First-principles data

In2PSb [R3m], neutral In vacancy (next to 1 P and 3 Sb), 32-atom host supercell; PBEsol; calculated E_LUMO − E_HOMO: 0.000 eV
wurtzite AlAs [P63mc], (11-20) surface, 12.0 Å film; r2SCAN; electron affinity (EA): 3.78 eV [experiment: AlAs (zincblende, F-43m): electron affinity 3.5 eV (298 K)]
CSeY2 [R-3m]; PBE (remark: doubtful); average DOS within approximately ±0.2 eV of the Fermi level: 0.065 states/eV per atom
HfPdSi [Pnma]; PBEsol; volume per atom: 15.9 Å³/atom [experiment: volume 16.05 Å³/atom (diffraction)]
C2SiTi [P3m1], Nb on the Ti site (site 2 of 3), 1/12 substitution; PBE (remark: doubtful: the moment doesn't fit the electron count, so bands are partly filled on this k-mesh); net spin magnetic moment per cell: 0.862 μB; max. atomic spin moment ms: 0.053 μB
S2Ti [P-3m1], two-dimensional (2D) nanosheet, 2 layers thick; LDA (remark: doubtful); average DOS within approximately ±0.2 eV of the Fermi level: 0.160 states/eV per atom
(010) Co3O6PdPt2 surface [C2/m], 4.2 Å slab; PBEsol; average DOS within approximately ±0.2 eV of the Fermi level: 0.898 states/eV per atom; DOS spin polarization near EF: -29.58 %; max. atomic spin moment ms: 1.529 μB
Al5As4Ga3Sb4 [Pm]; PBEsol; enthalpy of formation: -0.20 eV per atom
GeSb2SeTe3 [Cm]; rev-vdW-DF2; average spacing between neighboring layers: 13.57 Å
(11-20) wurtzite AgBr surface, 4.4 Å slab; PBEsol; surface energy γ: 0.12 J/m2
(110) CoCrIrPb surface [F-43m], 4.5 Å slab; PET-OMat-S (machine-learned potential); surface energy γ: 0.77 J/m2
Y2PN [P4/mmm]; r2SCAN; VRH shear modulus G: 83.56 GPa; Young's modulus (Voigt–Reuss–Hill average): 200.4 GPa; enthalpy of mixing ΔH_mix from the Fm-3m end members YN and YP: 358.8 meV atom⁻¹; ν (Hill average): 0.199; longitudinal sound velocity vl (polycrystalline): 6.764 km/s; transverse sound velocity vt of the polycrystalline aggregate: 4.146 km/s